We ran SevenNet-0 (machine-learned potential) on PtZn7 (Fm-3m) (+1.5% biaxial strain in the (110) plane) and found that its strain energy is 0.267 meV per atom and its mean biaxial stress (tension positive) is 0.301 GPa.
When Zr4GaSiC2 (No. 187) (+2.4% biaxial strain in the (10-10) plane) is calculated with BEEF-vdW, the near-Fermi-level density of states (DOS, window half-width ≈ 0.2 eV) is 0.374 states/eV per atom.
When ordered Hg0.5Zn0.5O (No. 166) (-0.8% biaxial strain in the (10-10) plane) is calculated with PBEsol (remark: doubtful: a label or description may not fit the structure that was computed), the atomic volume is 13.2 Å3/atom.
Experiment gives unstrained CuNbO3 (C2/m) a smallest direct gap of 2.09 eV (powder, diffuse reflectance). We ran HSE06 on CuNbO3 (No. 12) (+0.5% uniaxial strain along [001]) and found that its computed min. direct gap is 2.280 eV.
When GeFe2O4 (No. 227) (-3% biaxial strain in the (111) plane, other dimensions held) is calculated with PET-OMat-S (machine-learned potential), the strain energy is 22.70 meV per atom and the mean biaxial stress (tension positive) is -11.46 GPa.
When Si4Ge7C5 (Pm) is calculated with r²SCAN, the D_calc is 4.471 g/cm3, the average nearest-neighbor distance is 1.966 Å, the cell parameter a is 5.225 Å, the unit cell dimension b is 3.146 Å, the c lattice constant is 15.59 Å and the β (conventional cell) is 99.37 °.
Experimentally, PbHfO3 (perovskite, Pbam) has a band gap of 3.4 eV (optical measurement). We ran HSE06 on cubic PbHfO3 and found that its computed VBM–CBM gap is 3.55 eV.
When ordered Ge0.75Si0.25C (No. 187) (+1% uniaxial strain along [11-20]) is calculated with rev-vdW-DF2, the electron effective mass is 0.36 m_0.
When InGa5P3Sb3 (No. 156) is calculated with HSE06 (remark: doubtful: it includes the strain energy of another functional's geometry), the formation enthalpy is -0.24 eV atom⁻¹.
We ran vdW-DF-C09 on BaAl4 (I4/mmm) (remark: without LO-TO splitting) and found that its maximum zone-center phonon frequency (no LO-TO splitting) is 350 cm⁻¹.
We ran HSE06 on LaLiCdAs2 (No. 156) and found that its computed VBM–CBM gap is 1.27 eV.
When V2O5 (Pmmn) is measured, the band gap is 2.35 eV. We ran B3PW91 on α-V2O5 and found that its computed VBM–CBM gap is 3.84 eV.